Simulation summary

Pb2CGe in Cm, no. 8
functional: GGA-PBEsol
formation energy: 0.92 eV/atom

CaCeCuO4 in Aem2, -0.5% biaxial strain in the (001) plane
functional: MACE-MPA-0 (machine-learned potential)
energy relative to the unstrained cell: 0.331 meV/atom
mean in-plane stress, positive in tension: -0.827 GPa

NaGe5 in P-421m, -1% uniaxial strain along [110]
functional: MACE-MPA-0 (machine-learned potential)
energy relative to the unstrained cell: 0.599 meV/atom
uniaxial stress, positive in tension: -0.884 GPa

Zr2SiGeO8 in Cm
functional: r²SCAN
theoretical band gap: 4.03 eV

WNbS3Te in P3m1, no. 156, +1.6% (0001) biaxial strain
functional: r²SCAN
density of states within about 0.2 eV of the Fermi level: 0.841 states/eV per atom

GeBi2Te4, atomically thin sheet, uniaxial ε = +1% along the shortest lattice translation
functional: GGA-PBEsol
electron effective mass: 0.10 m_e

GaB2As3 in Imm2, no. 44, -0.5% (001) biaxial strain
functional: PET-OMat-S (machine-learned potential)
energy relative to the unstrained cell: 0.474 meV/atom
mean in-plane stress, positive in tension: -0.938 GPa

zinc-blende InP in F-43m, -0.5% biaxial strain in the (001) plane
functional: GGA-PBE
energy relative to the unstrained cell: 0.357 meV/atom
mean in-plane stress, positive in tension: -0.432 GPa

cubic PdSe2
functional: MACE-MPA-0 (machine-learned potential)
volume: 20.4 Å³/atom
measured: PdSe2 (Pbca): volume = 21.20 Å³/atom (diffraction)

chalcopyrite LiGaTe2
functional: GW (G0W0@PBE)
theoretical band gap: 2.65 eV
measured: band gap = 2.31 eV (chalcopyrite)

In4PAs3 in Pmm2, +1.2% biaxial strain in the (001) plane
functional: GGA-PBE
longest distance from P to its first shell of neighbours: 2.621 Å
strain normal to the (001) plane: -1.379 %

Sc2Ti2O7 in Fd-3m, no. 227, at the lattice parameters of Yb2Ti2O7
functional: r²SCAN
theoretical smallest direct gap: 2.885 eV

ordered Sn0.25Si0.75 in R-3m, no. 166
functional: GGA-PBEsol
lowest optical phonon at the zone centre (negative if imaginary): -35.04 cm⁻¹

defect chalcopyrite HgIn2Te4
functional: LAK
remark: doubtful: it includes the strain energy of another functional's geometry
formation energy: -0.37 eV/atom

CaPbTi2O6 in P4mm, +1.2% uniaxial strain along [110]
functional: PET-OMAD-S (machine-learned potential)
volume: 12.1 Å³/atom

Ga2PBr in R3m, no. 160
functional: PBE+D3(BJ)
lattice constant a: 3.889 Å
lattice constant c: 23.83 Å
density: 3.995 g/cm³
mean distance to the nearest neighbour: 2.501 Å

SnC3O8 in P3m1, no. 156
functional: GGA-PBE
formation energy: -0.74 eV/atom

IrAl3 in R-3m, no. 166
functional: GGA-PBEsol
density of states within about 0.2 eV of the Fermi level: 0.397 states/eV per atom
mean Fermi velocity: 6.329 10⁵ m/s

Cs3Ta2NbO9 in P-3m1
functional: GGA-PBE
density: 7.758 g/cm³
mean distance to the nearest neighbour: 2.242 Å
lattice constant a: 5.861 Å
lattice constant c: 7.178 Å
mean distance from the Cs site to its 12 nearest neighbours: 2.930 Å

CuScF2Cl2 in P4mm, no. 99
functional: RPBE
remark: doubtful: it includes the strain energy of another functional's geometry
formation energy: -2.04 eV/atom

Ba2PbSnO6 in P4/mmm, -0.75% uniaxial strain along [100]
functional: GGA-PBEsol
energy relative to the unstrained cell: 0.575 meV/atom
uniaxial stress, positive in tension: -1.494 GPa

Ba3Sr in P63/mmc
functional: PET-MAD-S 1.6 (machine-learned potential)
formation energy: 0.02 eV/atom

Ag2CdTl in Pmm2, no. 25
functional: SevenNet-l3i5 (machine-learned potential)
formation energy: 0.05 eV/atom

Al3PAsSb in Cm, no. 8, +4.5% (001) biaxial strain
functional: GGA-PBEsol
energy relative to the unstrained cell: 33.70 meV/atom
mean in-plane stress, positive in tension: 4.822 GPa